Q: What does DFT (r2SCAN) give for the (01-11) face of barium magnesium nitride BaMg2N2 [P-3m1, No. 164]?
A: The surface energy per unit area is 0.6 J m-2.

Q: What does hybrid DFT (HSE06) give for dipotassium trimolybdate [Pnma, No. 62]?
A: The theoretical bandgap energy is 4.3 eV.

Q: What does DFT (r2SCAN) give for CdBeS2 [Pna21]?
A: The shear modulus G is 35 GPa and the Young's modulus is 90 GPa.

Q: What does a learned potential, on slabs that it relaxed and DFT didn't give for the potassium zinc sulfide K2Zn13S14 [P-4m2, No. 115]?
A: The Wulff-averaged surface energy from slabs optimized by a machine learning interatomic potential without DFT relaxation is 0.37 J m-2, the percentage area of the dominant form in the equilibrium habit, from slabs optimised with a machine-learned interatomic potential and not DFT is 56 %, the flatness of the equilibrium crystal shape from slabs relaxed with a machine-learning potential rather than DFT is 3.26, the equilibrium crystal shape (ECS) elongation from MLFF-relaxed slabs without DFT relaxation is 1 and the sphericity Ψ of the Wulff construction from slabs optimized with a machine-learned interatomic potential and not with DFT is 0.73.

Q: What does DFT (r2SCAN) give for the lanthanum iron silicide LaFe3Si2 [P6/mmm, No. 191]?
A: The formation energy from the elements is -0.3 eV atom⁻¹.

Q: What does hybrid DFT (HSE06) give for Si35C37 [P-4m2, No. 115]?
A: The total magnetic moment per atom is 0.0 μB/atom.

Task: estimate the r2SCAN+rVV10 result for Ga4GeSb2Te [I-42m].
Answer: bulk modulus 55 GPa

Task: estimate the DFT (r2SCAN) result for the nickel platinum tin antimonide NiPt2SnSb2 [P63/mmc, No. 194].
Answer: formation energy from the elements -0.4 eV atom⁻¹

Q: What does DFT (r2SCAN) give for Ba2TiGe2O8 [P4bm]?
A: The mean atomic volume is 16 Å³/atom.
In the lab, Ba2TiGe2O8 (Cmm2) shows a volume of 15.61 Å³/atom (diffraction).

Q: What does r2SCAN+rVV10 give for the cesium zinc selenide Cs4ZnSe4 [P21/m, No. 11]?
A: The mean atomic volume is 40 Å³/atom.

Q: What does DFT (r2SCAN) give for the (001) face of samarium technetium silicide SmTc2Si2 [I4/mmm, No. 139] (another cut of the same face)?
A: The electron work function is 2.5 eV.

Task: estimate the DFT (r2SCAN) result for the (111) face of VW intermetallic [Fd-3m, No. 227].
Answer: electron work function 3.9 eV

Task: estimate the DFT (r2SCAN) result for Mg4ScHf3N8 [P-4m2].
Answer: total magnetic moment per atom 0.0 μB/atom

Q: What does DFT (r2SCAN) give for LiAlSi3O8 [P-1, No. 2]?
A: The bulk modulus is 72 GPa.

Q: What does DFT (r2SCAN) give for interstitial C in Pd3Zn [Pm-3m]?
A: The binding energy of a single interstitial C atom is -0.78 eV, the relaxation volume Ω_rel of an interstitial carbon atom is 10.1 Å3 and the net spin moment change of the simulation cell after inserting one carbon atom is 0.00 μ_B.

Q: What does hybrid DFT (HSE06) give for ordered Hg0.25Zn0.75Te [I-42m, No. 121]?
A: The theoretical smallest direct gap is 1.62 eV and the theoretical band-gap energy (incl. SOC) is 1.32 eV.

Task: estimate the hybrid DFT (HSE06) result for Ba12HgPt5O18 [P-1].
Answer: ρ_calc 8.06 g/cc and E_hull (compound itself excluded from the hull) 14 meV atom⁻¹

Q: What does DFT (r2SCAN) give for NaGdGe38Se8S32 [P1, No. 1]?
A: The shear modulus G is 11 GPa and the Young's modulus is 29 GPa.

Task: estimate the DFT (PBEsol) result for ScRu3Be2Al6 intermetallic [P6/mmm, No. 191].
Answer: mean atomic volume 14 Å³/atom

Task: estimate the hybrid DFT (HSE06) result for LiSiAsSe [Pca21, No. 29].
Answer: theoretical bandgap energy 2.6 eV

Q: What does DFT (r2SCAN) give for cubic zirconium monophosphide?
A: The total magnetic moment per atom is 0.0 μB/atom.

Q: What does DFT (r2SCAN) give for the (113) face of lanthanum copper telluride La4Cu2Te3 [C2/m, No. 12]?
A: The electron work function is 2.7 eV.

Task: estimate the hybrid DFT (HSE06) result for lanthanum tungsten nitride [C2/c, No. 15].
Answer: theoretical smallest direct gap 3.52 eV, theoretical band-gap energy (incl. SOC) 3.46 eV, ρ_calc 7.31 g/cc and E_hull (compound itself excluded from the hull) 22 meV atom⁻¹
In the lab, LaWN3 (R3c) shows a smallest direct gap of 2.2 eV (powder) and a band gap of 1.2 eV (powder).

Q: What does DFT (PBEsol) give for the (210) face of tungsten nickel boride WNiB [Pnma, No. 62] (nonmagnetic calculation)?
A: The electron work function is 5.1 eV.